DFT results

Q: What does LDA give for zirconium trisulfide (ZrS3) (#63)?
A: The hole effective mass (harmonic mean over directions) is 1.085 m₀.
When ZrS3 (P21/m) is measured, the hole mass is 0.87 m_e (along b, nano-ARPES).

Q: What does TASK give for silver tetracyanoborate (AgBC4N4) (#215) (at a pressure of 3 GPa) (remark: doubtful)?
A: The hole effective mass (harmonic mean over directions) is 4.002 m₀.